Computed values

molybdenum rhenium selenide MoReSe$_{4}$ (P-6m2), P = 2 GPa | PBE | calculated bandgap energy 0.0 eV
cobalt niobium oxide CoNbO$_{4}$ (Cmmm), P = 5 GPa | PBEsol | longest center-to-vertex distance in the Co coordination polyhedron 1.888 Å | relative volume change -1.896 %
InSi$_{2}$PO$_{8}$ (I-4m2) | PET-MAD-S 1.6 (machine-learned potential) | cell volume per atom 10 A^3/atom
potassium barium iron oxide KBa$_{2}$Fe$_{3}$O$_{6}$ (Fmmm) | PBE+U | cell volume per atom 17 A^3/atom
cadmoselite (CdSe), (0001) plane strained biaxially by +2.4% | PBE | cell volume per atom 31 A^3/atom [experimental value: unstrained CdSe (P63mc): volume = 28.05 Å³/atom (diffraction)]
ordered GaP$_{0.6}$As$_{0.4}$ (R3m), (0001) plane strained biaxially by +2.4% | GFN1-xTB (tight binding) | cell volume per atom 24 A^3/atom
rosiaite-type CaSb$_{2}$O$_{6}$, (10-10) plane strained biaxially by +0.8% | HSEsol | calculated bandgap energy 4.4 eV [experimental value: unstrained CaSb2O6 (layered structure, P-31m): band gap = 3.6 eV]
barium calcium tin oxide BaCaSn$_{2}$O$_{6}$ (I-42m) | MACE-MPA-0+D3(BJ) (machine-learned potential) (remark: without LO-TO splitting) | highest-frequency Γ mode without LO–TO splitting 719 1/cm
chalcopyrite SnCdAs$_{2}$ (I-42d) | MACE-MPA-0 (machine-learned potential) | cell volume per atom 29 A^3/atom
wurtzite GaN | GW (G₀W₀@PBE) | calculated minimum direct band gap 2.897 eV [experimental value: band gap = 3.44 eV (wurtzite, 300 K)]
ordered Ge$_{1.5}$Si$_{1.5}$N$_{4}$ (P-6), -2% uniaxial strain parallel to [0001] | PET-OMat-S (machine-learned potential) | cell volume per atom 11 A^3/atom
anatase TiO$_{2}$ (I4$_{1}$/amd), (110) plane strained biaxially by +1% | PBEsol | cell volume per atom 11 A^3/atom [experimental value: unstrained TiO2 (I41/amd): volume = 11.36 Å³/atom (diffraction)]
AgCrSnS4 (P2/m) | PBEsol (remark: doubtful) | near-Fermi-level density of states (DOS, window half-width ≈ 0.2 eV) 0.112 states/eV per atom | spin polarisation near the Fermi level 49.35 %
ordered Ga$_{0.5}$Al$_{0.5}$N (Cm), ordering with Cm symmetry, 50% of pairs unlike | PET-OMAD-S+D3(BJ) (machine-learned potential) | cell volume per atom 11 A^3/atom
CuVI$_{2}$F (P2/m), lattice fixed to that of VCuBr$_{2}$F | PBEsol (remark: doubtful) | near-Fermi-level density of states (DOS, window half-width ≈ 0.4 eV) 0.445 states/eV per atom
Ca$_{5}$Ge$_{3}$H (I4/mcm), strained +4.5% in shear between [100] and [001] | PBE+D3(BJ) | energy relative to the unstrained structure 5.010 meV/atom | τ$_{shear}$ 1.572 GPa
ZrTa2VN4 (Cmmm), at 3 GPa | WC | cell volume per atom 10 A^3/atom
Ni3S4 (Fd-3m) | MACE-MPA-0 (machine-learned potential) | formation energy from the elements -0.4 eV/atom [experimental value: formation enthalpy = -301.11 kJ/mol, or -0.44583 eV/atom (298 K)]
GeSi$_{4}$C$_{4}$Sn (P3m1), (10-10) plane strained biaxially by -1% | PBEsol | cell volume per atom 13 A^3/atom
Sc2TaNbO8 (C2) | r2SCAN (remark: doubtful) | hole effective mass (harmonic mean over directions) 4.501 m_e
intermetallic SmY$_{2}$CrCo (Pnnm) | PBE (remark: 4f levels left out) | calculated lowest unoccupied minus highest occupied band energy on the Brillouin-zone sampling grid (can exceed the band gap, 0 if smaller than 0.1 eV) 0.00 eV
Mg3Sb2 (P-3m1), -3% biaxial strain in the (10-10) plane | PW91 | cell volume per atom 26 A^3/atom [experimental value: unstrained Mg3Sb2 (P-3m1): volume = 26.18 Å³/atom (diffraction)]
barium aluminum zirconium oxide BaAl$_{2}$ZrO$_{6}$ (P4/mmm) | r2SCAN | formation energy from the elements -3.2 eV/atom
TiSi$_{3}$O$_{8}$ (R3m), strained +1.12% in shear between [0001] and [1-100] | MACE-MPA-0 (machine-learned potential) | energy relative to the unstrained structure -4.422 meV/atom | τ$_{shear}$ 0.471 GPa